Calculated properties

B3 AgBr by PET-OMat-S (machine-learned potential) -> volume 31.4 Å³ per atom [experiment: AgBr (Fm-3m): volume = 24.07 Å³/atom (diffraction)]